DFT results

When Ga6MnNd2 (Fm-3m) is calculated with DFT (r2SCAN) (remark: 4f moments left out), the maximum atomic magnetic moment μ_max is 3.18 μB, the magnetization is 0.18 T, the abs(P(EF)) is 3 % and the energetic preference for ferromagnetism over the lowest-lying alternative ordering is 13 meV per magnetic atom.

We ran r2SCAN+U on FeKMo2O8 (P-3m1) and found that its maximum atomic magnetic moment μ_max is 4.05 μB, its magnetization is 0.00 T and its energetic preference for ferromagnetism over the lowest-lying alternative ordering is -1 meV per magnetic atom.

When AlSc3 (P63/mmc) is calculated with vdW-DF-cx (remark: the magnetic order is undecided), the maximum atomic magnetic moment μ_max is 0.08 μB, the magnetization is 0.05 T, the abs(P(EF)) is 7 % and the energetic preference for ferromagnetism over the lowest-lying alternative ordering is 0.0 meV per magnetic atom.

When P3Sc7 (P63mc) is calculated with DFT (r2SCAN) (remark: the magnetic order is undecided), the maximum atomic magnetic moment μ_max is 0.15 μB, the magnetization is 0.06 T and the abs(P(EF)) is 28 %.

When Pu2Si3 (Fmmm) is calculated with DFT (r2SCAN), the maximum atomic magnetic moment μ_max is 4.91 μB, the magnetization is 0.00 T, the abs(P(EF)) is 0.00 % and the energetic preference for ferromagnetism over the lowest-lying alternative ordering is -6 meV per magnetic atom.

We ran DFT (r2SCAN) on Ti3Zn (Pm-3m) and found that its maximum atomic magnetic moment μ_max is 0.61 μB, its magnetization is 0.00 T, its abs(P(EF)) is 0.00 % and its energetic preference for ferromagnetism over the lowest-lying alternative ordering is -14 meV per magnetic atom.

We ran DFT (r2SCAN) on BaO3Sc (Pm-3m) and found that its maximum atomic magnetic moment μ_max is 0.34 μB, its magnetization is 0.16 T, its abs(P(EF)) is 100 % and its energetic preference for ferromagnetism over the lowest-lying alternative ordering is 24 meV per magnetic atom.

When SrMnGe2O6 (C2/c) is calculated with r2SCAN+U, the maximum atomic magnetic moment μ_max is 4.25 μB, the magnetization is 0.00 T and the energetic preference for ferromagnetism over the lowest-lying alternative ordering is -5 meV per magnetic atom.

We ran r2SCAN+U on 8H-BaMnO3 (P63/mmc) and found that its maximum atomic magnetic moment μ_max is 2.57 μB, its magnetization is 0.00 T and its energetic preference for ferromagnetism over the lowest-lying alternative ordering is -71 meV per magnetic atom. In the lab, BaMnO3 (P63cm) shows an ordered moment of 1.31 μB (for Mn, at 1.7 K, by neutron diffraction, on a powder).

When B4GdMo (Pbam) is calculated with DFT (r2SCAN) (remark: the magnetic order is undecided), the maximum atomic magnetic moment μ_max is 6.96 μB, the magnetization is 0.00 T and the energetic preference for ferromagnetism over the lowest-lying alternative ordering is 0.0 meV per magnetic atom.

We ran DFT (r2SCAN) on MoRhSi (Pnma) (remark: the magnetic order is undecided) and found that its maximum atomic magnetic moment μ_max is 0.55 μB, its magnetization is 0.00 T, its abs(P(EF)) is 0.00 % and its energetic preference for ferromagnetism over the lowest-lying alternative ordering is -9 meV per magnetic atom.

When AuPt8 (P-3m1) is calculated with r2SCAN+rVV10 (remark: the magnetic order is undecided), the maximum atomic magnetic moment μ_max is 0.27 μB, the magnetization is 0.15 T, the abs(P(EF)) is 13 % and the energetic preference for ferromagnetism over the lowest-lying alternative ordering is 0.0 meV per magnetic atom.

We ran DFT (r2SCAN) on Tl2FeF5 (P4/mmm) and found that its maximum atomic magnetic moment μ_max is 3.95 μB, its magnetization is 0.00 T and its energetic preference for ferromagnetism over the lowest-lying alternative ordering is -69 meV per magnetic atom.

When F3O3V2 (P1) is calculated with r2SCAN+U, the maximum atomic magnetic moment μ_max is 0.67 μB, the magnetization is 0.00 T and the energetic preference for ferromagnetism over the lowest-lying alternative ordering is -5 meV per magnetic atom.

When double perovskite La2MnO6Ti is calculated with r2SCAN+U, the maximum atomic magnetic moment μ_max is 4.18 μB, the magnetization is 0.00 T and the energetic preference for ferromagnetism over the lowest-lying alternative ordering is -3 meV per magnetic atom.

When Li5Ni5O12Sn2 (C2) is calculated with r2SCAN+U, the maximum atomic magnetic moment μ_max is 1.67 μB, the magnetization is 0.00 T and the energetic preference for ferromagnetism over the lowest-lying alternative ordering is -22 meV per magnetic atom.